Simulation summary

cubic Cu4PtNb (space group F-43m) by r²SCAN-L => volume 13 Å³/atom
cubic Kr (space group Pm-3n), 3 GPa by LDA => volume 32 Å³/atom
Ca3La3As2PS3 (space group Cm) by HISS => volume 27 Å³/atom
tetragonal Bi2O2Se (space group I4/mmm), +3% isotropic strain within the (100) plane by r2SCAN => volume 19 Å³/atom; vs expt.: unstrained Bi2O2Se (I4/mmm): volume 18.49 Å³/atom (diffraction)
monoclinic ordered K0.5Na0.5TlBr2 (space group P2/m) by PBEsol => volume 33 Å³/atom
ZnCdPb2P3As (space group P1) by PBEsol => volume 26 Å³/atom
HfTiTa2Ge2 (space group P4mm) by HSE06 => volume 18 Å³/atom
cubic InZr2Mg (space group Fm-3m) by PBEsol => volume 21 Å³/atom